Simulation summary

Ir3Sr2Ge (space group R-3m) | SevenNet-l3i5 (machine-learned potential) | elastic constant C44: 36.17 GPa | Poisson's ratio (Voigt–Reuss–Hill average): 0.335 | polycrystalline longitudinal sound velocity: 3.888 km/s | isotropic aggregate V_S: 1.937 km/s | Debye temperature from elastic constants: 240.3 K
Ti2AgPtGa2 (space group P-6m2) | SevenNet-l3i5 (machine-learned potential) | cell volume per atom: 16 Å³/atom
Bi2Mg2Ca (space group P-3m1), at 2 GPa | DFT-r2SCAN | computed E_g^dir: 1.325 eV
PdNi2Cd3 (space group P4/mmm) | DFT-PBEsol | N(E) within ~0.4 eV of E_F: 0.428 states/eV per atom | maximum phonon frequency at Γ (simulation cell): 210.9 cm^-1
barium calcium tungstate (space group C2/m) | DFT-HSE06 | cell volume per atom: 15 Å³/atom; vs measured: Ba2CaWO6 (I4/m): volume = 14.81 Å³/atom (diffraction)
La2AsSe (space group P4/mmm) | DFT-HSE06 | computed band gap: 0.0 eV
InSr3O (space group Pm-3m) | DFT-HSE06 | formation energy per atom: -1.3 eV per atom
B2 AlIr, -1.5% uniaxial strain along [001] | DFT-HSE06 (remark: without LO-TO splitting) | top zone-centre optical mode: 298 cm^-1
Ag3AuLa2 (space group Pmm2), at 3 GPa | DFT-HSE06 (remark: without LO-TO splitting) | top zone-centre optical mode: 164 cm^-1
Ba4SiGeS4Se4 (space group Pm), -0.75% uniaxial strain along [010] | DD-RSH-CAM | computed band gap: 3.9 eV
rhombohedral boron nitride, -1% uniaxial strain along [11-20] | sX-LDA | computed E_g^dir: 5.900 eV; vs measured: BN (hexagonal (h-BN), P63/mmc): smallest direct gap = 6.4 eV (film, 300 K, photocurrent spectroscopy)
In2Ga2PSb3 (space group R3m) | DFT (LDA) | cell volume per atom: 28 Å³/atom
MoNb2ZrS8 (space group P3m1) | DFT (LDA) (remark: doubtful) | formation energy per atom: -1.2 eV per atom
C40 CrSi2 (space group P6222), -1% biaxial strain in the (0001) plane | DFT-HSE06 (remark: without LO-TO splitting) | top zone-centre optical mode: 518 cm^-1; vs measured: unstrained CrSi2 (P6422): highest zone-centre phonon = 456 cm⁻¹ (single crystal, 295 K, circularly polarised Raman)
Hg3CdO4 (space group Pm), -1% biaxial strain in the (010) plane | HSEsol+SOC | computed band gap: 1.4 eV
Cd5STe4 (space group I-4) | Stillinger-Weber (force field) | cell volume per atom: 32 Å³/atom